DFT results

Within PBEsol, ZrTiO4 (space group P-4m2) (at 20 GPa) is found to have a calculated electronic band gap of 2.37 eV. When ZrTiO4 (alloy, Pbcn) at ambient pressure is measured, the band gap is 3.65 eV (diffuse reflectance at room temperature).
Within PBE+D3(BJ), WSeTe (space group P3m1) is found to have a calculated electronic band gap of 0.66 eV.
Within PBE, cubic CsSnBr3 (at 0.5 GPa) is found to have a calculated electronic band gap of 0.53 eV.
monoclinic LiYO2 (space group P2_1/c) (-1.2% biaxial strain in the (001) plane) was studied in HSE06@PBE, where its calculated electronic band gap equals 5.79 eV.
BaSnZr2O6 (space group Pmm2) (-1.2% biaxial strain in the (010) plane) was studied in r2SCAN, where its calculated electronic band gap equals 3.26 eV.
Within HSE06@PBE, Sr2PtTeO6 (space group C2/m) is found to have a calculated electronic band gap of 3.85 eV.
Ge2As2Te5 (space group P-3m1) (+2.4% biaxial strain in the (0001) plane) was studied in HSEsol (remark: doubtful: the step to a band edge, which was taken from another method's bands, may not hold here), where its calculated electronic band gap equals 0.41 eV.
Within PBEsol, ScGaN2 (space group R-3m) is found to have a calculated electronic band gap of 0.79 eV.
tetragonal SrSnO3 (space group I4/mcm) was studied in PBEsol, where its calculated electronic band gap equals 1.91 eV. In experiments on SrSnO3 (Pnma), the band gap is 4.0 eV (approximate value).
Within r2SCAN, Ge2Bi2Te5 (space group Cm) is found to have a calculated electronic band gap of 0.29 eV.
anticotunnite Na2S was studied in HSE03, where its calculated electronic band gap equals 3.04 eV.
Within HSE06, a 2D sheet of Ga2TeSe (-0.5% biaxial strain in its plane) is found to have a calculated electronic band gap of 1.99 eV.
Within HSE06@PBE, MoSSe (space group P-6m2) (+1% uniaxial strain along [11-20]) is found to have a calculated electronic band gap of 1.16 eV. In experiments on MoSSe (P3m1), the optical gap is 1.78 eV (film, 1 layer, 0 K, photoluminescence of the neutral exciton).
Within HSE06@PBE, GaBNP (space group P-6m2) (+0.5% biaxial strain in the (0001) plane) is found to have a calculated electronic band gap of 1.36 eV.
Within HSE06, a 2D sheet of Pb4SSeTe2 is found to have a calculated electronic band gap of 0.84 eV.
Within HSE06, Sc2F3Cl3 (space group P-6m2) (on the lattice of Lu2F3Cl3) is found to have a calculated electronic band gap of 3.59 eV.
Within r²SCAN+rVV10, NbW3S8 (space group Pmm2) (-2.4% uniaxial strain along [001]) is found to have a calculated electronic band gap of 0.00 eV.
CoFe (space group I4_1/amd) was studied in PBE, where its calculated electronic band gap equals 0.00 eV. In experiments on CoFe (phase not stated), the band gap is 0 eV (metallic, no gap).
Within GW (G0W0 from PBE), Ga3AlO6 (space group Cm) is found to have a calculated electronic band gap of 4.40 eV. As measured, Al0.5Ga1.5O3 (alloy, monoclinic beta, C2/m) has a band gap of 5.15 eV (film, XPS energy loss onset).
Cs2AgSbF6 (space group Fm-3m) was studied in PBE0@PBE, where its calculated electronic band gap equals 4.48 eV.
Within HSE06, KSr2AsBr2 (space group P-6m2) is found to have a calculated electronic band gap of 1.07 eV.
Within rev-vdW-DF2, calomel (HgCl) (-2% biaxial strain in the (100) plane) is found to have a calculated electronic band gap of 2.14 eV. In the lab, unstrained HgCl (I4/mmm) shows a band gap of 3.5 eV.
A 2D sheet of MoTe2 was studied in HSE06, where its calculated electronic band gap equals 1.71 eV.
Within HSE06, Ge3Si (space group P3m1) is found to have a calculated electronic band gap of 0.53 eV.